Simulation summary

Compound, Symmetry, Method, Result, experiment
rhombohedral H3F6N, "R3, No. 146", HSE, calculated least direct gap 9.39 eV, -
orthorhombic WCs2O4, "Pnma, No. 62", HSE, calculated least direct gap 6.56 eV, -
orthorhombic Zn2CaSe3, "Cmc2_1, No. 36", GGA-PBE, calculated least direct gap 1.80 eV, -
rhombohedral Ti2BiAgO6, "R3, No. 146", HSE, calculated least direct gap 3.80 eV; calculated band gap with spin-orbit coupling 3.38 eV, -
Cs3Ca2Cl7, I4/mmm, HSE, calculated least direct gap 6.77 eV, -
tetragonal Zn2SeBr2, "P-4m2, No. 115", HSE06+D3, calculated least direct gap 3.28 eV; density 4.75 g/cm³; energy above competing phases 9 meV/atom, -
β-SbO2, -, HSE06+D3, calculated least direct gap 3.80 eV; density 6.87 g/cm³; energy above competing phases -94 meV/atom, "SbO2 (cervantite, Pna21): density 6.641 g/cm³ (calculated from X-ray cell); SbO2 (Pna21): band gap 3.26 eV (powder, UV-vis absorption at room temperature)"
beta-HgS, "F-43m, No. 216", HSE, calculated least direct gap 0.36 eV, "HgS (F-43m): optical gap 0.54 eV (film, absorption edge from transmission and reflection)"